Calculated properties

With DFT-PBE, we obtain for ScTaMo4 [F-43m] a ΔHf of 0.0 eV atom⁻¹. Calculations on Na2Tl3MnF9 [Pmc2_1] with PBE+U yield a lattice parameter along the a axis of 7.567 Å, a lattice constant b of 11.05 Å and a c lattice constant of 6.234 Å. Calculations on Ca2HgSb [Fm-3m] with DFT-PBEsol yield a ΔHf of -0.8 eV atom⁻¹. Experiment gives Ba2BiTaO6 (R-3) a band gap of 3.2 eV (film, 40 nm, optical absorption). Calculations on Ba2BiTaO6 [Pmm2] ((100) in-plane biaxial strain of +1.5%) with DFT-PBE yield a calculated energy gap of 2.1 eV. Calculations on V6Ni16GeSi6 [Fm-3m] with DFT-PBE yield a volume of 12 Å^3/atom. Calculations on HZO [R-3m] (with the lattice vectors of HfTiO4) with DFT-PBE yield a calculated direct band gap of 4.117 eV. With DFT-PBEsol, we obtain for PZT 50/50 [P4/mmm] (pressure: 2.5 GPa) a calculated energy gap of 2.2 eV. Calculations on HfSnCl8 [P2] (-1.5% uniaxial strain along [100]) with PBE+D3(BJ) (remark: doubtful) yield an average electron effective mass of 3.02 mₑ. Calculations on Y2ScInN4 [Cm] (+2% biaxial strain in the (001) plane, other dimensions held) with PBE0+D3(BJ)-ATM yield a calculated energy gap of 2.7 eV. As measured, unstrained LiFePO4 (Pnma) has a volume of 10.41 Å³/atom (293 K, diffraction). With DFT-PBEsol, we obtain for lithium ferrophosphate [Pnma] ((001) in-plane biaxial strain of -2%) (remark: not the ground state) a volume of 10 Å^3/atom. With DFT-PBE, we obtain for zincblende boron nitride (uniaxial [110] strain of +1.2%) a strain energy per atom of 2.321 meV/atom and a uniaxial tensile stress (negative in compression) of 10.14 GPa. With DFT-PBE, we obtain for BVC2 [R3m] (remark: without LO-TO splitting) a top zone-centre optical mode of 774 1/cm. In the lab, unstrained LaAlO3 (Pm-3m) shows a volume of 11.11 Å³/atom (diffraction). Calculations on cubic lanthanum aluminum oxide [Pm-3m] ((001) in-plane biaxial strain of +0.8%) with DFT-PBE yield a volume of 11 Å^3/atom. In experiments on InS (Pnnm), the formation enthalpy is -33 kcal/mol (298 K). Calculations on InS [C2/m] with PBE+D3(BJ) yield a ΔHf of -0.6 eV atom⁻¹. With DFT-r2SCAN, we obtain for CdPd2 [Fd-3m] a mass density of 10.47 g/cm^3, a ⟨dNN⟩ of 2.784 Å, a lattice parameter along the a axis of 7.446 Å and a mean distance between the cadmium site and the 16 closest atoms of 3.121 Å. Calculations on In2PAs [P-4m2] with PET-OMAD-S (machine-learned potential) (remark: without LO-TO splitting) yield a top zone-centre optical mode of 312 1/cm. Calculations on Sn2S3Se [Pm] ((100) in-plane biaxial strain of +3%) with PBE+D3(BJ) yield a distance from selenium to the furthest atom in its first coordination sphere of 2.723 Å and an ε⊥ (normal to the (100) plane) of -3.290 %. With DFT-PBE, we obtain for Ho3Co8Sn4 [P6_3mc] a ΔHf of -0.3 eV atom⁻¹. Measurements on BaTiO3 (P63/mmc) find a volume of 13.21 Å³/atom (296 K, diffraction). With DFT-PBE, we obtain for h-barium titanium oxide a volume of 14 Å^3/atom. Calculations on HfGe2SiO8 [P3m1] with AM05 yield a volume of 22 Å^3/atom. Calculations on CoPdNi2Ge4 [Pm] ((001) in-plane biaxial strain of -1.2%) with DFT-PBEsol yield a density of states within about 0.2 eV of the Fermi energy of 0.331 states/eV per atom, a strain energy per atom of 2.953 meV/atom and an avg. in-plane stress (+ = tension) of -2.853 GPa. With SevenNet-l3i5 (machine-learned potential), we obtain for CdIn2SiO6 [P-6m2] a ΔHf of -1.5 eV atom⁻¹. As measured, Mn3AlC (perovskite type, Pm-3m) has an ordered moment of 1.25 μB (for Mn). Calculations on Mn3AlC [Pm-3m] (ferromagnetic order) with WC yield a density of states within about 0.4 eV of the Fermi energy of 0.833 states/eV per atom, a spin polarisation in the vicinity of the Fermi level of -25.81 % and a highest spin moment of any atom of 1.236 μ_B. Experiment gives unstrained Sb (amorphous) a band gap of 0.1 eV. With DFT (LDA), we obtain for rhombohedral antimony (+2.25% equibiaxial strain in (0001), other strain components zero) a calculated energy gap of 0.0 eV.